MnHgS2 (P-4m2)
functional: HSE06 hybrid DFT
remark: not the ground state
maximum site-projected spin moment: 4.475 Bohr magnetons

monoclinic Na4RuIrO6 (C2, #5)
functional: LAK
maximum site-projected spin moment: 1.734 Bohr magnetons

rhombohedral ScBi2FeO6 (R3, #146), [11-20]–[0001] shear strain: +2.25%
functional: LDA+U
remark: not the ground state
maximum site-projected spin moment: 4.073 Bohr magnetons

MnSe2 (Pa-3)
functional: HSE06 hybrid DFT
maximum site-projected spin moment: 1.197 Bohr magnetons
measured: MnSe2 (cubic, Pa-3): ordered moment = 5 μB (for Mn, 4.2 K)

tetragonal RbMnSb (P4/nmm, #129)
functional: DFT (PBEsol)
maximum site-projected spin moment: 3.769 Bohr magnetons
measured: ordered moment = 4.22 μB (for Mn, at 9.9 K, by neutron diffraction)

LuEuWC2 (Pnma)
functional: PBE+U
maximum site-projected spin moment: 6.670 Bohr magnetons

monoclinic MnPS3 (C2/m, #12), +2.4% isotropic strain within the (001) plane
functional: optB88-vdW
maximum site-projected spin moment: 4.287 Bohr magnetons
strain-induced change in total energy: 9.353 meV atom⁻¹
average in-plane stress (tensile positive): 2.933 GPa
measured: unstrained MnPS3 (monoclinic layered, antiferromagnetic, C2/m): ordered moment = 4.43 μB (for Mn, neutron powder diffraction)

monoclinic CuZn5O6 (Cm, #8)
functional: r2SCAN meta-GGA
maximum site-projected spin moment: 0.626 Bohr magnetons

cubic LuVO3 (Pm-3m, #221)
functional: WC
remark: doubtful
maximum site-projected spin moment: 0.396 Bohr magnetons
measured: LuVO3 (distorted perovskite, Pnma): ordered moment = 1.18 μB (for V, 4.2 K, neutron diffraction)

Cd3Fe3VO8 (C2/m)
functional: r2SCAN meta-GGA
maximum site-projected spin moment: 3.730 Bohr magnetons

monoclinic MnSbTe3 (C2/m, #12)
functional: vdW-DF-C09
maximum site-projected spin moment: 2.877 Bohr magnetons

triclinic KTl2MnF6 (P-1, #2)
functional: PBE+U
maximum site-projected spin moment: 3.830 Bohr magnetons

MnFeTi2O6 (R3)
functional: r2SCAN meta-GGA
maximum site-projected spin moment: 3.996 Bohr magnetons

CaV2As2O10 (Fdd2)
functional: r2SCAN meta-GGA
maximum site-projected spin moment: 1.080 Bohr magnetons

tetragonal Sr2MnVO6 (P4/mmm, #123), pressurized to 4 GPa
functional: DFT (PBE)
remark: doubtful
maximum site-projected spin moment: 2.395 Bohr magnetons

monoclinic Cs2NaFe3F12 (C2/m, #12)
functional: PBE+U
maximum site-projected spin moment: 4.420 Bohr magnetons